Calculations on Rn (No. 229) (P = 6 GPa) with HSE06+BSE yield a refractive index at 589 nm with excitons of 2.113.
With r2SCAN, we obtain for RhAl (No. 198) (with the lattice vectors of PtAl) a mean distance to the nearest neighbour of 2.542 Å and a mean distance from the Rh site to its 7 nearest neighbours of 2.615 Å.
Calculations on Ru3PtNi2 (Cmmm) with SevenNet-0 (machine-learned potential) yield a bulk modulus of 232 GPa.
With GFN1-xTB (tight binding), we obtain for Pb5CdSe3Te3 (P3m1) a volume of 27.9 Å³/atom.
With rev-vdW-DF2, we obtain for Pb2SnS3 (No. 38) (-1.5% axial strain in the [001] direction) an energy relative to the unstrained cell of 1.101 meV/atom and a uniaxial stress, positive in tension of -0.877 GPa.
With PBEsol, we obtain for IrCo3 (No. 44) a longest distance from Co to its first shell of neighbours of 2.573 Å.
With LDA, we obtain for GeTeF6 (R-3) a hole mass (harmonic mean over directions) of 0.098 m_e.
Calculations on Y3NbO7 (Cmcm) (+1.6% biaxial strain in the (001) plane) with PET-OMAD-S (machine-learned potential) yield a volume of 13.1 Å³/atom.
With r2SCAN, we obtain for NiVO4 (No. 12) (under uniaxial strain of +3% in the [010] direction, other dimensions fixed) a net moment of 0.17 μB/atom.
Calculations on Au3Sn (Pmmn) with PBEsol yield an energy of formation of -0.08 eV/atom.
Calculations on scheelite SrWO4 (under +1.5% shear between [001] and [100]) with PET-OMat-S (machine-learned potential) yield an energy relative to the unstrained cell of 0.287 meV/atom and a shear stress of 0.397 GPa.
With r2SCAN, we obtain for MoS3 (P63) a volume of 21.3 Å³/atom.
Calculations on Mg3Sc2O6 (R3m) with r2SCAN+rVV10 yield a calculated band gap of 2.97 eV.
Calculations on C26H16Se2 (No. 13) with rVV10 yield an energy of formation of -0.02 eV/atom.
With PET-OMat-S (machine-learned potential), we obtain for CuAgPtNiAl4 (No. 47) a volume of 14.0 Å³/atom.
Calculations on SiSe2 (Ibam) (+1.5% uniaxial strain along [100]) with HSE06+D3 yield a lattice constant a of 5.973 Å, a lattice constant b of 10.32 Å, a lattice constant c of 5.854 Å, a density of 3.424 g/cm³, a mean distance to the nearest neighbour of 2.275 Å and a shortest distance from Si to its first shell of neighbours of 2.275 Å. When SiSe2 (Ibam) is measured, a = 5.998 Å (structure determination, on the paper's own axes). When unstrained SiSe2 (Ibam) is measured, the density is 3.65 g/cm³.
With r2SCAN, we obtain for CrCo2PtN (No. 123) (remark: doubtful) an energy of formation of -0.20 eV/atom.
Calculations on K3SeO4F (No. 140) with r2SCAN yield a calculated smallest direct gap of 4.950 eV.
With rVV10, we obtain for C24H28N2O4 (No. 15) (P = 2 GPa) a hole mass (harmonic mean over directions) of 2.417 m_e.
Calculations on K2CdSnCl6 (No. 146) (with the lattice vectors of K2CdSnBr6) with HSE06 (remark: doubtful) yield a mean electron mass of 0.67 m_e.
Calculations on Ga3PAsSb (No. 156) (-2% axial strain in the [0001] direction) with HSE06 yield a calculated smallest direct gap of 0.363 eV.
Calculations on β-PbO (Pbcm) (+2.4% biaxial strain in the (100) plane) with r2SCAN+rVV10 yield a longest distance from O to its first shell of neighbours of 2.516 Å and a strain normal to the (100) plane of -1.274 %.
With r2SCAN+D3(BJ), we obtain for CuC2N3 (No. 63) (+1% axial strain in the [001] direction) an energy relative to the unstrained cell of 0.169 meV/atom and a uniaxial stress, positive in tension of 0.756 GPa.
With rVV10, we obtain for CdAt2 (No. 166) a bulk modulus of 20 GPa.
Calculations on MnInAl2 (No. 139) with HSE06 (remark: doubtful) yield an energy of formation of 0.05 eV/atom.
Calculations on Cu4Si (No. 87) with PET-OMat-S (machine-learned potential) yield an energy of formation of -0.05 eV/atom.
Calculations on Ta9Cu (No. 65) (P = 3 GPa) with r2SCAN yield a lattice constant a of 3.336 Å, a lattice constant b of 4.578 Å, a lattice constant c of 22.61 Å, a density of 16.27 g/cm³, a mean distance to the nearest neighbour of 2.771 Å and a shortest distance from Ta to its first shell of neighbours of 2.639 Å.
With PBEsol, we obtain for Al7N3P3As (Imm2) (on the lattice of Ga7N3P3As) a density of states within about 0.4 eV of the Fermi level of 0.053 states/eV per atom.
With HSE06+D3, we obtain for C2HgN2Se2 (No. 14) (-3% axial strain in the [010] direction) a longest distance from Se to its first shell of neighbours of 1.820 Å and a mean transverse strain of 0.799 %.
With TPSS, we obtain for HfRhIn5 (No. 123) a density of states within about 0.2 eV of the Fermi level of 0.421 states/eV per atom.
With r2SCAN, we obtain for TiRuAl (No. 38) (-1.5% axial strain in the [001] direction) a volume of 15.3 Å³/atom.
Calculations on Mn4FePtNi4 (No. 83) with HSE06 (remark: doubtful: it relaxed to a cell whose proportions differ from the given one's by over 8%) yield a calculated band gap of 0.00 eV.